First-principles data

Formula  Symmetry  Case  measured  Functional  Calculated band gap E_g [eV]
ZrNi3Ge2Si2  Pm  under +3.6% shear between [010] and [100]  -  optB88-vdW  0.00
Rb2CaMgSb2  P-4m2  ε_[001] = -0.5%, uniaxial  -  SCAN0  2.67
YScTl2Se4  P-1  P2/m ordering  -  HSE06 hybrid DFT  1.31
TiSe5  Cmcm  -1.2% isotropic strain within the (010) plane  -  rev-vdW-DF2  0.00
V2Ru3Ir3  R-3m  under +1.8% shear between [0001] and [11-20]  -  HSE06 hybrid DFT  0.00
Pt4AgZn3  I4/mmm  lattice fixed to that of Pt4CuZn3  -  rMS-RPBEl  0.00
La2Y2O4I3Br  I4mm  -  -  evGW0@PBEsol  5.64
C6H14AgN4O12  P-1  -  -  vdW-DF3-opt2  0.00
Rb2MoF6  P-3m1  on the lattice of Cs2MoF6  -  DFT (PBEsol)  0.00
CuInSeS  P1  P1 chemical order, 58% hetero-pairs  CuInSeS (alloy, I-42d): band gap = 1.2 eV  HISS  0.75
alpha-tetrathiafulvalene (C6H4S4)  P21/c  +1% biaxial strain in the (001) plane  -  HSE06+D3(BJ)  2.25
HfCo4Ge3  I4/mmm  -  -  AM05  0.00
tetragonal pentamolybdenum trisilicide  I4/mcm  -  band gap = 0 eV (metallic, no gap)  MGGAC  0.00
RbGaAsH  P63mc  -  -  r2SCAN meta-GGA  1.39
Ba2SrSn3O9  P4/mmm  -  -  HSE06 hybrid DFT  2.64
C10H10Cl6IN2P  C2/m  -  -  HSE06+D3(BJ)  3.17